First-principles data

UCoP2 (P4/nmm) was studied in DFT-PBEsol, where its formation energy equals -0.82 eV atom⁻¹.
AlP2Ti5Zr (#38) was studied in r2SCAN-L (remark: doubtful: it includes the strain energy of another functional's geometry), where its formation energy equals -0.70 eV atom⁻¹.
Within SevenNet-0 (machine-learned potential), CuV3 (#65) (remark: doubtful: it relaxed to a cell whose proportions differ from the given one's by over 8%) is found to have a formation energy of 0.07 eV atom⁻¹.
I6MgNaSb (#149) was studied in DFT (LDA) (remark: doubtful: it includes the strain energy of another functional's geometry), where its formation energy equals -1.11 eV atom⁻¹.
Within SevenNet-l3i5 (machine-learned potential), MnP (Pnma) is found to have a formation energy of -0.66 eV atom⁻¹. Measurements on it find a formation enthalpy of -103.9 kJ/mol, or -0.5384 eV/atom (powder).
CuIrMnTi (#131) was studied in DFT (r2SCAN) (remark: doubtful), where its formation energy equals -0.45 eV atom⁻¹.
Within DFT-PBEsol, Ba5Bi2O2 (#123) is found to have a formation energy of -1.73 eV atom⁻¹.
As4BGa2In (#115) was studied in LAK (remark: doubtful: it includes the strain energy of another functional's geometry), where its formation energy equals -0.17 eV atom⁻¹.
Within r2SCAN+D3(BJ), Cu2WCl6 (R3) is found to have a formation energy of -0.76 eV atom⁻¹.
Within DFT-PBEsol, CsNa2O4V (#121) is found to have a formation energy of -2.15 eV atom⁻¹.
CuTe2Y (#12) was studied in PET-OMAD-S (machine-learned potential), where its formation energy equals -0.90 eV atom⁻¹.
beta-SrSi2 (I41/amd) was studied in PBEsol+SOC (remark: doubtful: it includes the strain energy of another functional's geometry), where its formation energy equals -0.43 eV atom⁻¹. Experimentally, it has a formation enthalpy of -120.9 kJ/mol (298 K, Knudsen effusion mass spectrometry and weight loss).
2H-TaTe2 was studied in r2SCAN-L (remark: doubtful: it includes the strain energy of another functional's geometry), where its formation energy equals -0.37 eV atom⁻¹.
CdInPdPt (#47) was studied in DFT (r2SCAN), where its formation energy equals -0.48 eV atom⁻¹.
Within AM05, Ni2Au2In3Sn (Pmm2) (remark: doubtful: it includes the strain energy of another functional's geometry) is found to have a formation energy of -0.11 eV atom⁻¹.
Within DFT-PBEsol, CuGaHg2Se4 (#39) is found to have a formation energy of -0.34 eV atom⁻¹.
Within DFT (r2SCAN), Au2Bi3In (#38) is found to have a formation energy of 0.08 eV atom⁻¹.
Within rSCAN, MgSnBi2 (P4/mmm) (remark: doubtful: it includes the strain energy of another functional's geometry) is found to have a formation energy of 0.08 eV atom⁻¹.
Within RPA@r2SCAN, Ag2CaSe2 (#164) is found to have a formation energy of -0.97 eV atom⁻¹.
AlAs2B3N2 (#6) was studied in DFT (LDA) (remark: doubtful: it includes the strain energy of another functional's geometry), where its formation energy equals -0.50 eV atom⁻¹.
Within hybrid DFT (HSE06), Co8Fe (#139) (remark: doubtful: it includes the strain energy of another functional's geometry) is found to have a formation energy of -0.12 eV atom⁻¹.
Within DFT (LDA), C26H16Te2 (#13) (remark: doubtful: it includes the strain energy of another functional's geometry) is found to have a formation energy of 0.10 eV atom⁻¹.
CoGaHfPd (#216) was studied in hybrid DFT (HSE06), where its formation energy equals -0.77 eV atom⁻¹.
Within DFT-PBEsol, Co7Cu (Imm2) is found to have a formation energy of 0.05 eV atom⁻¹.